First-principles data

Formula & Symmetry & System & Functional & Remark & V/N [Å^3/atom] & experimental value \\
\hline
Fe4GaIr2Si & P-4m2 & - & DFT-HSE06 & - & 13 & - \\
MnAl2 & P4/mmm & - & optPBE-vdW & - & 16 & - \\
KCrF2Cl2 & P4/mmm & - & DFT-r2SCAN & not the ground state & 20 & - \\
C2CaGeO6 & R-3 & - & MACE-MPA-0 (machine-learned potential) & - & 13 & - \\
Ag4Ca2Cd3Mg & P-4m2 & - & PET-MAD-S 1.6 (machine-learned potential) & - & 23 & - \\
BrClCu2I4 & Pm & - & DFT-HSE06 & - & 33 & - \\
Ni3Sb2 & Ibam & - & DFT-PBEsol & - & 15 & - \\
Bi3Mg2NaZn2 & R-3m & - & DFT-PBEsol & - & 28 & - \\
CuPbS3Y & P21/m & - & DFT-HSE06 & - & 22 & - \\
Ga5RuU & P4/mmm & under uniaxial strain of +2.4% in the [001] direction & PET-OMat-S (machine-learned potential) & - & 18 & - \\
MnRh2TeO8 & P2/m & - & DFT-r2SCAN & - & 11 & - \\
AlCu2Eu & R-3m & - & DFT-HSE06 & - & 21 & - \\
GaN4 & C2/m & - & DFT-r2SCAN & - & 9 & - \\
MgBeMn2Te4 & Cm & +4.5% uniaxial strain along [010] & SevenNet-l3i5 (machine-learned potential) & - & 31 & - \\
ScRh3B & Pm-3m & - & DFT-r2SCAN & - & 14 & volume = 13.56 Å³/atom (diffraction) \\
CIF3 & Cmc21 & -1.5% biaxial strain in the (010) plane & SevenNet-0+D3(BJ) (machine-learned potential) & - & 19 & - \\
Li8Pt & I4/mmm & (001) in-plane biaxial strain of -1.2% & PET-OMAD-S (machine-learned potential) & - & 16 & - \\
Pd5Ti3 & P4/mmm & at a pressure of 20 GPa & DFT-PBEsol & - & 14 & - \\
Y3Sc2InN6 & Pmm2 & - & MACE-MPA-0 (machine-learned potential) & - & 13 & - \\
Zn8Sn & I4/mmm & - & PET-OMat-S (machine-learned potential) & - & 17 & - \\
Ca4GeNi4Si3 & R3 & - & HSE12s & - & 19 & - \\
Zn2GeO4 & R-3 & -1% uniaxial strain along [0001] & r²SCAN+D3(BJ) & - & 13 & unstrained Zn2GeO4 (R-3): volume = 13.41 Å³/atom (diffraction) \\
Fe6Ge4Si2Ti & P6/mmm & - & HSE12s & doubtful: this method may have relaxed the cell to another structure than the given one & 15 & - \\
antiperovskite Ca3SnO & Pm-3m & +1.5% biaxial strain in the (110) plane & DFT-PBEsol & - & 22 & unstrained Ca3SnO (Pm-3m): volume = 22.59 Å³/atom (diffraction) \\
Hf2Se8VZr & C2/m & - & r²SCAN+rVV10 & - & 25 & - \\
Ba3InLa3O9 & R3 & - & SevenNet-l3i5 (machine-learned potential) & - & 19 & - \\
RhSn4 & P3121 & (11-20) in-plane biaxial strain of +2% & DFT-PBEsol & - & 23 & - \\
Pt2Se3 & R-3m & -3% biaxial strain in the (0001) plane & rev-vdW-DF2 & - & 20 & - \\
Au3Ni4 & I4/mmm & NSP calculation & DFT-PBEsol & - & 13 & - \\
CoNi3 & P-6m2 & +1% biaxial strain in the (0001) plane & r²SCAN+rVV10 & - & 11 & - \\
FePtSe4 & P21/c & - & DFT-r2SCAN & doubtful & 18 & - \\
Cl4Cu4I2NaRb & Pm & - & SG4 & - & 25 & - \\